Computed values

Formula & Symmetry & System & Theory & Remark & Volume [Å^3/atom] & measured \\
\hline
HoOs2Sn2 & #139 & - & r²SCAN & - & 21.5 & - \\
AuCu2Ni3Sn2 & #6 & biaxial ε∥ = -1.2%, (001) plane & PET-OMat-S (machine-learned potential) & - & 14.4 & - \\
4H-Ge & - & biaxial ε∥ = +1.2%, (0001) plane & GGA-PBE & - & 24.4 & unstrained Ge (Fd-3m): volume 22.64 Å³/atom (298 K, diffraction) \\
WMoS6 & P4mm & - & PET-MAD-S 1.6 (machine-learned potential) & doubtful: it relaxed to a cell whose proportions differ from the given one's by over 8% & 28.1 & - \\
cubic As2O3 & - & - & SevenNet-l3i5+D3(BJ) (machine-learned potential) & - & 16.8 & volume 16.97 Å³/atom (295 K, diffraction) \\
1T-NiTe2 & #164 & - & PBE+D3(BJ) & - & 21.7 & volume 22.94 Å³/atom (diffraction) \\
N2SnZn & #31 & - & GGA-PBEsol & - & 13.4 & - \\
NiCuSe2S2 & P2/m & - & GGA-PBEsol & - & 16.7 & - \\
AsNSc2 & #156 & - & PET-OMat-S (machine-learned potential) & - & 20.3 & - \\
NNb & #189 & - & GGA-PBEsol & - & 11.2 & NNb (Fm-3m): volume 10.50 Å³/atom (diffraction) \\
Ge9Si5 & #160 & biaxial ε∥ = -0.8%, (0001) plane & MACE-MPA-0 (machine-learned potential) & - & 21.9 & - \\
Sb3ScSe2Te4 & #6 & - & PET-OMat-S+D3(BJ) (machine-learned potential) & - & 29.1 & - \\
ordered PdSe1.5S0.5 & #7 & under 2 GPa pressure & rev-vdW-DF2 & - & 19.1 & - \\
PtS2 & #205 & - & optB88-vdW & - & 17.4 & PtS2 (P-3m1): volume 18.26 Å³/atom (diffraction) \\
ScLuAl2O6 & P21/c & at 6 GPa & PET-MAD-S 1.6 (machine-learned potential) & - & 10.6 & - \\
ordered ScGaPSb0.5As0.5 & #25 & - & GGA-PBE & - & 26.4 & - \\
GaInNSb & #160 & - & GGA-PBEsol & - & 21.3 & - \\
Sr2MnBiO6 & Fm-3m & - & PBE+U & - & 13.8 & - \\
AuRb & #221 & - & DFT-LDA & - & 28.3 & volume 34.64 Å³/atom (diffraction) \\
B1 OZn & - & - & SevenNet-0 (machine-learned potential) & - & 10.2 & OZn (P63mc): volume 11.90 Å³/atom (293 K, diffraction) \\
CaYAl8 & Cmmm & - & GGA-PBE & - & 20.5 & - \\
ordered KTa0.5Nb0.5O3 & #6 & biaxial ε∥ = -2.25%, (001) plane & GGA-PBEsol & - & 12.5 & - \\
AsAu2PPb & #38 & - & SevenNet-0 (machine-learned potential) & - & 24.0 & - \\
ordered Sr0.5Ca0.5TiO3 & #121 & - & GGA-PBEsol & - & 11.4 & - \\
rhombohedral Ni3Se2 & #155 & biaxial ε∥ = -1.5%, (0001) plane & GGA-PBEsol & - & 14.2 & unstrained Ni3Se2 (R32): volume 15.22 Å³/atom (diffraction) \\
BaHg & Pm-3m & - & PBE+D3 & - & 35.8 & - \\
Al5CoRh4 & #83 & under 20 GPa pressure & GGA-PBEsol & - & 11.8 & - \\
cubic F2Pb & - & - & WC & - & 17.1 & volume 17.38 Å³/atom (diffraction) \\
Ba2SrTi3O9 & Cmmm & -2% biaxial strain in the (001) plane & GGA-PBEsol & - & 12.0 & - \\
MgZnO2 & P3m1 & +1.5% biaxial strain in the (0001) plane & PET-OMat-S (machine-learned potential) & - & 12.5 & - \\
GeSiW & #107 & - & GGA-PBEsol & - & 14.2 & - \\
SnTe4Zn3 & #123 & - & PET-OMat-S (machine-learned potential) & - & 26.4 & - \\